The (11-20) surface of wurtzite CdS (P63mc) (8.4 Å film) was studied in HSE06@PBE, where its VBM depth below vacuum equals 6.8 eV. Measurements on CdS (P63mc) find an ionisation energy of 7.21 eV.

The (11-20) surface of BiSb (R3m) (6.7 Å film) was studied in HSE06 (remark: doubtful: the step to a band edge, which was taken from another method's bands, may not hold here), where its VBM depth below vacuum equals 4.7 eV.

The (010) surface of orthorhombic Ga3PAs2 (No. 44) (5.9 Å thick layer) was studied in HSE06@PBE, where its VBM depth below vacuum equals 5.5 eV.

Within r2SCAN, the (100) surface of rutile TiO2 (P42/mnm) (6.9 Å film) is found to have a VBM depth below vacuum of 8.1 eV. When TiO2 (P42/mnm) is measured, the ionisation energy is 8 eV ((110) face).